Simulation summary

VNiGe (space group Pnma) by PBEsol → atomic volume 13 A^3/atom
TmZnIn (space group P6_3/mmc) by MACE-MPA-0 (machine-learned potential) → atomic volume 22 A^3/atom
Cd7Se5Te2 (space group R3m) by PBEsol → atomic volume 30 A^3/atom
KCO2H (space group Cmcm), biaxially strained by -2% in the (100) plane by optPBE-vdW → atomic volume 14 A^3/atom
MoB (space group I41/amd), -3% uniaxial strain along [001] by mBEEF → atomic volume 10 A^3/atom; vs measured: unstrained MoB (I41/amd): volume 10.23 Å³/atom (diffraction)
ZnSnN2 (space group P2_1/c) by r²SCAN+D3(BJ) → atomic volume 14 A^3/atom
ZrTaAg8 (space group C2/m) by PET-MAD-S 1.6 (machine-learned potential) → atomic volume 18 A^3/atom
Mg2Pb2Zn3S7 (space group Cm) by PBEsol → atomic volume 23 A^3/atom
C13H16Ru (space group P2_12_12_1), under an applied pressure of 2 GPa by r²SCAN+D3(BJ) → atomic volume 8 A^3/atom; vs measured: C13H16Ru (P212121) at ambient pressure: volume 8.90 Å³/atom (150 K, diffraction)
Hf2S3Se (space group C2/m) by rev-vdW-DF2 → atomic volume 23 A^3/atom
Y3Co7Pt2 (space group R-3m) by MACE-MPA-0 (machine-learned potential) → atomic volume 16 A^3/atom
YSe5 (space group Cmcm) by r²SCAN+D3(BJ) → atomic volume 27 A^3/atom
BeMg3S2Se2 (space group R3m) by PET-OMAD-S (machine-learned potential) → atomic volume 22 A^3/atom
Ca2N2S (space group C2/c) by r²SCAN → atomic volume 17 A^3/atom
BaCuZn2 (space group Cmcm), uniaxially strained by +0.75% along [100] by r²SCAN → atomic volume 23 A^3/atom
ordered Ga0.5Al0.5As0.5Sb0.5 (space group P2/m) by PBEsol → atomic volume 26 A^3/atom